1. KLiNb2O6 [R3m], -0.8% biaxial strain in the (0001) plane: SCAN calculated E$_{g}$^dir 2.505 eV
2. zinc-blende indium(III) phosphide, [110], [001] shear strain component = +3.6%: DFT-PBE calculated E$_{g}$^dir 0.329 eV; vs observed: unstrained InP (zinc-blende, F-43m): band gap 1.29 eV
3. CaAl$_{2}$HfO$_{6}$ [#44], 9 GPa: HSE06@PBE calculated E$_{g}$^dir 6.065 eV
4. Mo4Se3Te5 [P3m1]: rSCAN (remark: doubtful: the gap is so narrow that the bands may be crossed or inverted) calculated E$_{g}$^dir 0.827 eV
5. aluminum orthophosphate [#82], biaxially strained by -2% in the (001) plane: r2SCAN+D4 calculated E$_{g}$^dir 6.592 eV
6. Y2Ge2O7 [C2/m]: HSE06@PBE calculated E$_{g}$^dir 5.906 eV
7. ordered WS$_{1.5}$Se$_{0.5}$ [#164], biaxially strained by +1.2% in the (0001) plane: vdW-DF-C09 calculated E$_{g}$^dir 1.563 eV
8. aluminium monoselenide, atomically thin sheet: DFT-r2SCAN calculated E$_{g}$^dir 3.014 eV
9. calcite calcium carbonate [#167]: PW91 calculated E$_{g}$^dir 5.091 eV
10. ordered Mg$_{0.4}$Zn$_{0.6}$O [#44]: DFT-r2SCAN calculated E$_{g}$^dir 1.939 eV; vs observed: Mg0.4Zn0.6O (alloy, wurtzite, P63mc): optical gap 4.35 eV (film, 298 K, direct-gap plot, excitonic edge, barrier layer, optical transmittance)
11. ordered Ge$_{0.5}$Si$_{0.5}$O$_{2}$ [#5], biaxially strained by +1.6% in the (001) plane: DFT-PBEsol calculated E$_{g}$^dir 4.311 eV
12. SnSSe [Cm]: HSE06@PBE (remark: doubtful: the k-points may have missed a band edge, or a crossing of bands) calculated E$_{g}$^dir 1.537 eV
13. CaZn$_{3}$O$_{4}$ [#121]: TPSS calculated E$_{g}$^dir 1.523 eV
14. Zn6SeS2Te3 [P31m]: PBE+rVV10L calculated E$_{g}$^dir 0.287 eV
15. Hf$_{3}$GeO$_{8}$ [#12]: PBE+rVV10L calculated E$_{g}$^dir 2.316 eV
16. NaNbS$_{2}$ [#194], biaxially strained by -2.25% in the (0001) plane: revPBE calculated E$_{g}$^dir 1.382 eV
17. Sn$_{5}$Ge$_{7}$ [#5], biaxially strained by +3% in the (010) plane: DFT-HSE06 calculated E$_{g}$^dir 0.305 eV
18. TlSbO2 [P4mm], -2.25% biaxial strain in the (001) plane: HSE06@PBE calculated E$_{g}$^dir 2.882 eV
19. Pb$_{3}$Sn$_{2}$TiO$_{9}$ [#6], biaxially strained by +0.8% in the (001) plane: DFT-PBEsol calculated E$_{g}$^dir 1.856 eV
20. ordered InSe$_{0.5}$S$_{0.5}$ [#160], biaxially strained by +0.75% in the (0001) plane: SCAN calculated E$_{g}$^dir 0.612 eV
21. HfNiSi [F-43m], -1.5% biaxial strain in the (001) plane: GW (G₀W₀@PBE) calculated E$_{g}$^dir 1.891 eV
22. Zn$_{3}$S$_{2}$Se [#156], P3m1 configuration, 33% heteroatomic pairs: PBEsol+D3(BJ) calculated E$_{g}$^dir 1.644 eV
23. ordered Ga$_{1.5}$Al$_{0.5}$O$_{3}$ [#146], uniaxially strained by +2.4% along [1-100]: DFT-PBE calculated E$_{g}$^dir 3.390 eV; vs observed: Ga1.5Al0.5O3 (alloy, monoclinic beta, C2/m): band gap 5.15 eV (film, XPS energy loss onset)
24. ordered Sc$_{0.5}$Al$_{0.5}$N [#156], in the unit cell of GaAlN$_{2}$: MS2 calculated E$_{g}$^dir 3.324 eV